Calculated properties

Task: estimate the DFT-HSE06 result for rhombohedral AuCa2P (R3m, no. 160).
Answer: computed direct gap Eg,dir 1.124 eV

Task: estimate the BEEF-vdW result for MgHfIrRh (F-43m).
Answer: bulk modulus B 166 GPa

Q: What does DFT-PBEsol give for tetragonal MgNi2IrB (P4/mmm, no. 123)?
A: The average DOS within approximately ±0.2 eV of the Fermi level is 0.206 states/eV per atom, the polycrystalline shear modulus in the Voigt-Reuss-Hill approximation is 93.91 GPa, the Hill Young's modulus EH is 242.0 GPa, the c11 is 353.4 GPa, the c12 is 90.08 GPa and the c13 is 85.92 GPa.

Q: What does GAM give for tetragonal SrLiSb (P4/nmm, no. 129)?
A: The orientationally averaged effective hole mass (harmonic average) is 0.185 m0, the polycrystalline shear modulus in the Voigt-Reuss-Hill approximation is 21.44 GPa, the Hill Young's modulus EH is 51.34 GPa, the c11 is 62.47 GPa and the c12 is 9.62 GPa.

Task: estimate the MACE-MPA-0 (machine-learned potential) result for orthorhombic silver aluminum sulfide (AgAlS2) (Pna2_1, no. 33).
Answer: mean atomic volume 21.9 Å³ per atom
As measured, AgAlS2 (P3m1) has a volume of 18.14 Å³/atom (diffraction).

Q: What does DFT-r2SCAN give for cubic MnSr2TeO6 (Fm-3m, no. 225) (remark: not the ground state)?
A: The mean atomic volume is 13.0 Å³ per atom.

Q: What does MS1 give for orthorhombic ordered Cd0.5Zn0.5Se (Pmc2_1, no. 26)?
A: The mean atomic volume is 25.9 Å³ per atom.

Q: What does DFT-r2SCAN give for Ca2Ta2O7 (Cmcm) (at 20 GPa)?
A: The unit-cell parameter a is 3.803 angstrom, the b lattice parameter is 25.50 angstrom, the cell length c is 5.399 angstrom, the theoretical density is 7.030 g/cc, the average nearest-neighbour interatomic distance is 1.970 angstrom and the average first-shell bond length around the Ca site is 2.536 angstrom.

Q: What does B1WC give for trigonal SrMg2S3 (P-3m1, no. 164)?
A: The computed energy gap is 3.47 eV.

Q: What does DFT-PBEsol give for orthorhombic PbSnFe2 (Imm2, no. 44)?
A: The energy relative to the composition-weighted average of FeSn and FePb in their P6/mmm forms is 10.07 meV/atom, the Poisson's ratio (Voigt–Reuss–Hill average) is 0.269, the polycrystalline longitudinal sound velocity is 4.004 km/s, the vt (polycrystal) is 2.252 km/s and the elastic-constant Debye temperature TD is 284.0 K.

Task: estimate the DFT-PBEsol result for tetragonal Ga3CdBa (I-4m2, no. 119).
Answer: lowest ω_opt(Γ) (< 0 if imaginary) 58.42 cm-1

Task: estimate the WC result for cubic AgAuY2 (Fm-3m, no. 225).
Answer: ΔEf -0.65 eV/atom

Q: What does rVV10 give for ZrSnS2Te2 (P3m1)?
A: The average DOS within approximately ±0.2 eV of the Fermi level is 0.281 states/eV per atom, the polycrystalline shear modulus in the Voigt-Reuss-Hill approximation is 11.59 GPa, the Hill Young's modulus EH is 31.00 GPa, the c11 is 69.75 GPa, the c12 is 36.58 GPa and the c13 is 20.63 GPa.

Task: estimate the PET-OMat-S (machine-learned potential) result for rhombohedral Ir3CoSb4Te4 (R3, no. 146) (+2.4% biaxial strain in the (0001) plane, other dimensions held).
Answer: energy relative to the unstrained structure 20.02 meV/atom and mean in-plane stress σ∥ (positive = tensile) 5.650 GPa

Q: What does DFT-HSE06 give for cubic Ag5Sr (F-43m, no. 216) (on the lattice of CaAg5)?
A: The computed energy gap is 0.00 eV.

Q: What does DSH give for trigonal YCdCsF6 (P312, no. 149) (on the lattice of RbCdYF6)?
A: The computed direct gap Eg,dir is 11.20 eV.

Q: What does AM05 give for tetragonal Ta2HfN (P4/nmm, no. 129)?
A: The average DOS within approximately ±0.2 eV of the Fermi level is 0.652 states/eV per atom.

Task: estimate the DFT-PBEsol result for Pd5Hf (Cmmm) (on the lattice of Pd5Zn) (remark: without LO-TO splitting).
Answer: highest Γ-point phonon frequency 240 cm-1

Task: estimate the DFT-r2SCAN result for MgMn3STe3 (Amm2) (remark: not the ground state).
Answer: theoretical density 4.213 g/cc, average nearest-neighbour interatomic distance 2.618 angstrom, unit-cell parameter a 4.379 angstrom, b lattice parameter 8.785 angstrom, cell length c 12.38 angstrom and mean Mn-site bond distance (CN = 4) 2.675 angstrom

Task: estimate the DFT-HSE06 result for cubic RuBa2H6 (Fm-3m, no. 225).
Answer: mean atomic volume 14.3 Å³ per atom

Q: What does DFT-r2SCAN give for orthorhombic CuAuCa2 (Amm2, no. 38)?
A: The unit-cell parameter a is 4.398 angstrom, the b lattice parameter is 4.117 angstrom, the cell length c is 10.81 angstrom, the theoretical density is 5.779 g/cc and the average nearest-neighbour interatomic distance is 2.839 angstrom.

Task: estimate the DFT-PBEsol result for monoclinic ordered In0.75Ga0.25As0.25P0.25Sb0.5 (Cm, no. 8) (-1.5% biaxial strain in the (001) plane, other dimensions held) (remark: without LO-TO splitting).
Answer: highest Γ-point phonon frequency 343 cm-1

Q: What does SG4 give for TaW5 (P-3m1)?
A: The mean atomic volume is 16.0 Å³ per atom.

Q: What does DFT-PBEsol give for rhombohedral Sc3LaO6 (R-3, no. 148)?
A: The ΔEf is -3.48 eV/atom.